First-principles data

Si5C [C2/m]
functional: PBE
lattice constant a: 18.79 Å
lattice constant b: 3.594 Å
lattice constant c: 6.399 Å

Al3Ni2, (0001) film, about 10 Å thick
functional: PBEsol
lattice constant a: 4.003 Å
mean distance to the nearest neighbour: 2.403 Å
height between the outermost atoms: 8.131 Å

In2SeS [Pm]
functional: r2SCAN+D3(BJ)
lattice constant a: 6.826 Å
lattice constant b: 3.949 Å
lattice constant c: 8.634 Å
density: 5.052 g/cm³
mean distance to the nearest neighbour: 2.554 Å
β of the conventional cell: 105.8 °

Al2Ga3As5 [Cm]
functional: PBE
lattice constant a: 7.045 Å
lattice constant b: 20.35 Å
lattice constant c: 4.075 Å

frankdicksonite (BaF2), Y atom occupying a Ba lattice site (Y_Ba), on 1 of 8 sublattice sites
functional: PBEsol
lattice constant a: 6.094 Å
mean distance from the doped site to its 8 nearest neighbours: 2.313 Å
change in volume per atom: -4.031 %

Ga3In3PAs5 [R3], Si atom occupying an In lattice site (Si_In) (site 3 of 3), on 1 of 12 sublattice sites
functional: PBEsol
lattice constant a: 7.116 Å
lattice constant c: 20.29 Å
mean distance from the doped site to its 4 nearest neighbours: 2.384 Å
change in volume per atom: -0.874 %

AlYPAs [Pmm2]
functional: r2SCAN
lattice constant a: 4.109 Å
lattice constant b: 4.184 Å
lattice constant c: 6.221 Å

CrLaGe3 [P63/mmc]
functional: PBEsol
lattice constant a: 6.126 Å
lattice constant c: 5.651 Å
expt.: a = 6.176, c = 5.745 Å (295 K, neutron powder diffraction)

AgInTe2 [P-421m]
functional: PBE
lattice constant a: 7.332 Å
lattice constant c: 4.444 Å
density: 6.645 g/cm³
mean distance to the nearest neighbour: 2.894 Å
shortest distance between two atoms: 2.862 Å
expt.: AgInTe2 (chalcopyrite, I-42d): density = 6.12 g/cm³ (X-ray)

Zn4Li4As3P [P-43m], Ga atom occupying a Zn lattice site (Ga_Zn), 25% Ga-doped
functional: PBE
lattice constant a: 5.997 Å
mean distance from the doped site to its 4 nearest neighbours: 2.642 Å

rhombohedral BiAgSe2, Sb atom occupying a Se lattice site (Sb_Se), 25% Sb-doped
functional: PBEsol
lattice constant a: 4.084 Å
lattice constant c: 20.31 Å
mean distance from the doped site to its 6 nearest neighbours: 2.971 Å
change in volume per atom: 2.882 %

TaLaN2O [Fmmm], Si atom occupying a N lattice site (Si_N) (6-fold site), on 1 of 12 sublattice sites
functional: PBEsol
lattice constant a: 7.915 Å
lattice constant b: 7.966 Å
lattice constant c: 8.548 Å
mean distance from the doped site to its 2 nearest neighbours: 2.361 Å
change in volume per atom: 4.278 %